We ran GGA-PBEsol on K2Sb2ZrS6 (space group P-3) and found that its atomic volume is 26.5 Å³/atom. When CuPdNiZn (space group F-43m) is calculated with PET-OMat-S (machine-learned potential), the atomic volume is 12.9 Å³/atom. We ran AM05 on TaTiCN (space group R3m) and found that its atomic volume is 10.2 Å³/atom. We ran GGA-PBE on 19H-SiC (space group P3m1) and found that its atomic volume is 10.5 Å³/atom. As measured, it has a volume of 10.34 Å³/atom (diffraction).